Calculated properties

rhombohedral CsO3Cl (R3m)
functional: MS2
atomic volume: 20.1 Å³ per atom
experiment: volume 19.67 Å³/atom (298 K, diffraction)

hexagonal-diamond germanium
functional: PBE
atomic volume: 24.1 Å³ per atom
experiment: Ge (Fd-3m): volume 22.64 Å³/atom (298 K, diffraction)

cubic titanium carbide, +0.8% biaxial strain in the (110) plane
functional: GFN1-xTB (tight binding)
atomic volume: 9.9 Å³ per atom
experiment: unstrained TiC (Fm-3m): volume 10.13 Å³/atom (diffraction)

trigonal GaAl2PAs2 (P3m1)
functional: PBEsol
atomic volume: 22.0 Å³ per atom

MgAgAs-type TiPtGe
functional: AM05
atomic volume: 17.4 Å³ per atom

indium nitride (InN), -1.2% biaxial strain in the (0001) plane
functional: GFN1-xTB (tight binding)
atomic volume: 17.2 Å³ per atom
experiment: unstrained InN (P63mc): volume 15.39 Å³/atom (diffraction)

YLuV2O8 (I-4m2)
functional: PBEsol
atomic volume: 12.9 Å³ per atom

trigonal AlBN2 (P3m1), -0.75% uniaxial strain along [1-100]
functional: PET-OMat-S (machine-learned potential)
atomic volume: 8.3 Å³ per atom

stishovite (silica), +1% uniaxial strain along [110]
functional: non-SCC DFTB (tight binding)
atomic volume: 7.5 Å³ per atom
experiment: unstrained SiO2 (P42/mnm): volume 7.75 Å³/atom (diffraction)

B3AlP4 (P3m1)
functional: LDA
atomic volume: 13.2 Å³ per atom

rhombohedral ordered Ge0.25Si0.75 (R3m)
functional: PET-MAD-S 1.6 (machine-learned potential)
atomic volume: 20.8 Å³ per atom

cubic boron arsenide (F-43m)
functional: LDA
atomic volume: 13.2 Å³ per atom
experiment: volume 13.63 Å³/atom (diffraction)

hexagonal AuAg2Pd (P-6m2)
functional: PBEsol
atomic volume: 16.2 Å³ per atom

beta-cobalt aluminide
functional: PBE
atomic volume: 11.6 Å³ per atom

tetragonal titanium hydride (TiH2) (P42/mnm)
functional: PBE
atomic volume: 8.1 Å³ per atom
experiment: TiH2 (Fm-3m): volume 7.25 Å³/atom (diffraction)

tetragonal Zn2HgSSe2 (I-4m2)
functional: PBEsol+D3
atomic volume: 23.0 Å³ per atom

GaAlSb2 (P-4m2), +1.2% biaxial strain in the (001) plane
functional: PBEsol+D3(BJ)
atomic volume: 28.4 Å³ per atom

γ-vanadium dihydride (Fm-3m), -1.5% biaxial strain in the (001) plane
functional: PBEsol
atomic volume: 5.9 Å³ per atom
experiment: unstrained VH2 (Fm-3m): volume 6.49 Å³/atom (diffraction)

brucite MgH2O2 (P-3m1)
functional: PBE+D3(BJ)
atomic volume: 7.9 Å³ per atom
experiment: volume 8.20 Å³/atom (diffraction)

rutile tin dioxide, at 6 GPa
functional: PBEsol
atomic volume: 11.9 Å³ per atom
experiment: SnO2 (P42/mnm) at ambient pressure: volume 11.92 Å³/atom (diffraction)

zinc selenide (ZnSe)
functional: MACE-MPA-0+D3(BJ) (machine-learned potential)
atomic volume: 22.8 Å³ per atom
experiment: volume 22.76 Å³/atom (diffraction)

rock-salt NaCl (Fm-3m)
functional: PBE
atomic volume: 23.2 Å³ per atom
experiment: volume 22.43 Å³/atom (298 K, diffraction)

AuAg2In (P3m1)
functional: PBEsol
atomic volume: 18.1 Å³ per atom

antiperovskite Rb3AuO (Pm-3m)
functional: r2SCAN+rVV10
atomic volume: 32.6 Å³ per atom
experiment: volume 33.29 Å³/atom (diffraction)

Li2GeN2 (I4/mmm)
functional: PBEsol
atomic volume: 14.4 Å³ per atom

AgIn (P-3m1)
functional: PBEsol
atomic volume: 20.5 Å³ per atom

cubic lithium iodide (LiI) (Fm-3m)
functional: PBEsol
atomic volume: 25.7 Å³ per atom
experiment: volume 27.00 Å³/atom (diffraction)

layered LiRhO2 (R-3m), +0.8% uniaxial strain along [11-20]
functional: PET-OMat-S (machine-learned potential)
atomic volume: 9.7 Å³ per atom

wurtzite MgSe (P63mc), at 3 GPa
functional: LDA
atomic volume: 24.0 Å³ per atom

niobium (Nb)
functional: PBEsol
atomic volume: 17.5 Å³ per atom
experiment: volume 18.56 Å³/atom (diffraction)

gallium-I
functional: PBEsol
atomic volume: 19.1 Å³ per atom
experiment: volume 19.59 Å³/atom (diffraction)

tetragonal ordered Si0.5Ge0.25Sn0.25 (P-4m2), -1% biaxial strain in the (001) plane
functional: CHGNet 0.3.0 (machine-learned potential)
atomic volume: 24.7 Å³ per atom